Simulation summary

Calculations on cubic perovskite lanthanum cobaltite with DFT (PBEsol) yield a density of 7.556 g/cm³, a mean distance to the nearest neighbour of 2.047 Å, a lattice constant a of 3.780 Å and a mean distance from the Co site to its 6 nearest neighbours of 1.890 Å. Experimentally, it has a = 3.82 Å (diffraction). Experimentally, LaCoO3 (R-3c) has a density of 7280 kg/m³ (298 K, from lattice constants). With DFT (PBEsol), we obtain for a 2D sheet of HgSbSeS2 a lattice constant a of 6.475 Å, a lattice constant b of 6.523 Å, a mean distance to the nearest neighbour of 2.415 Å, a height between the outermost atoms of 5.308 Å, a shortest distance from S to its first shell of neighbours of 2.364 Å and a longest distance from S to its first shell of neighbours of 2.711 Å. With DFT-LDA, we obtain for SbB3N4 (Pmm2, no. 25) a density of states within about 0.2 eV of the Fermi level of 0.219 states/eV per atom. Calculations on SnSi3S8 (C2, no. 5) (+5.4% shear strain between [010] and [001]) with DFT (r2SCAN) yield a mean electron mass of 0.66 electron masses. With DFT (PBEsol), we obtain for W3Mo2Si10 (C2/m, no. 12) (+2% uniaxial strain along [010]) a lattice constant a of 12.33 Å, a lattice constant b of 3.264 Å, a lattice constant c of 10.07 Å, a density of 8.395 g/cm³, a mean distance to the nearest neighbour of 2.588 Å and a shortest distance from W to its first shell of neighbours of 2.612 Å. Calculations on In2AlGaO6 (R3, no. 146) with HSE06@PBE yield a calculated band gap of 3.76 eV. Calculations on SiGe (Pmma, no. 51) (-3% biaxial strain in the (010) plane) with DFT (PBEsol) yield a lowest optical phonon at the zone centre (negative if imaginary) of 85.86 cm⁻¹. Calculations on TiVO4 (Cm, no. 8) (+2.4% biaxial strain in the (010) plane, other dimensions held) with DFT (PBE) yield a mean distance to the nearest neighbour of 1.840 Å, a shortest distance from V to its first shell of neighbours of 1.708 Å and a longest distance from V to its first shell of neighbours of 2.217 Å. Calculations on CSi3 (P-4m2, no. 115) (at 9 GPa) with DFT (PBE) yield a lowest optical phonon at the zone centre (negative if imaginary) of 171.5 cm⁻¹. Calculations on PdAg3Cu2Sn2 (Pm, no. 6) (-0.5% biaxial strain in the (100) plane) with DFT (PBEsol) yield a lattice constant a of 4.936 Å, a lattice constant b of 4.523 Å, a lattice constant c of 5.833 Å, a density of 10.13 g/cm³, a mean distance to the nearest neighbour of 2.748 Å and a shortest distance from Pd to its first shell of neighbours of 2.708 Å. With DFT (PBE), we obtain for HfZrMo2N4 (P-6m2) a density of states within about 0.4 eV of the Fermi level of 0.292 states/eV per atom. Calculations on SnCuSi2O6 (C2/c) with SCAN (remark: doubtful: it includes the strain energy of another functional's geometry) yield an energy of formation of -2.23 eV per atom. Calculations on C15 ZrV2 (-1.2% biaxial strain in the (001) plane) with PET-OMAD-S (machine-learned potential) yield an energy relative to the unstrained cell of 0.093 meV/atom and a mean in-plane stress, positive in tension of -0.068 GPa. Calculations on TaNbN2 (Pm, no. 6) with DFT (PBEsol) yield an energy of formation of -1.37 eV per atom. Calculations on tetragonal BTO (P4mm, no. 99) (-1.5% biaxial strain in the (100) plane) with GW (G₀W₀@PBE) yield a calculated band gap of 3.28 eV. When BaTiO3 (P4mm) is measured, the band gap is 3.2 eV (undoped). With MACE-MPA-0 (machine-learned potential), we obtain for half-Heusler TaFeSb (F-43m, no. 216) a longitudinal speed of sound in a polycrystal of 5.237 km/s, a transverse speed of sound in a polycrystal of 2.426 km/s and an elastic Debye temperature of 315.3 K.